First-principles data

wurtzite ZnO [P63mc], +2% uniaxial strain along [1-100] / SevenNet-l3i5 (machine-learned potential) (remark: without LO-TO splitting) / highest phonon wavenumber at q = 0 (without LO–TO splitting): 506 1/cm; vs observed: ZnO (P63mc): highest zone-centre phonon = 552 cm⁻¹ (the silent B1 mode, at 10 K, by inelastic neutron scattering, on a single crystal)
KLaO<sub>6</sub>Ti<sub>2</sub> [Pmm2], with the lattice vectors of KLaHf<sub>2</sub>O<sub>6</sub> / r2SCAN / effective mass of electrons: 1.36 m_e
Ga7P6As [Imm2], -1% uniaxial strain along [100] / PBE / directional harmonic mean hole mass ⟨1/m<sub>h</sub>*⟩⁻¹: 0.201 m_e / total energy per atom referenced to zero strain: 0.945 meV per atom / σ (uniaxial, tension positive): -1.316 GPa
N<sub>2</sub>NbZr [P4/mmm], biaxially strained by -3% in the (001) plane / r2SCAN / density of electronic states g(E) within roughly 0.2 eV on either side of the Fermi level: 0.367 states/eV per atom / average Fermi velocity: 9.440 10⁵ m/s
Ga<sub>6</sub>SSe<sub>5</sub>, sheet / HSE06@PBE / calculated direct band gap: 2.732 eV
Bi<sub>2</sub>Te<sub>3</sub> [R-3m] / HSE06@PBE / calculated VBM–CBM gap: 0.53 eV; vs observed: band gap = 0.17 eV (rhombohedral tetradymite)
Ga<sub>2</sub>In<sub>2</sub>SSe<sub>3</sub> [P3m1], biaxially strained by -2% in the (0001) plane / HSE06@PBE / calculated VBM–CBM gap: 1.76 eV
KNaGeAs2 [Ima2], -0.5% biaxial strain in the (001) plane / PBE / total energy per atom referenced to zero strain: 0.239 meV per atom / average in-plane stress (σ<sub>xx</sub> + σ<sub>yy</sub>)/2 (tensile > 0): -0.229 GPa